First-principles data

MACE-MPA-0 (machine-learned potential) predicts that SrIn2P2 (space group P63/mmc) (+3% uniaxial strain along [0001]) has a volume of 27.3 Å³/atom. When unstrained SrIn2P2 (P63/mmc) is measured, the volume is 25.86 Å³/atom (90 K, diffraction).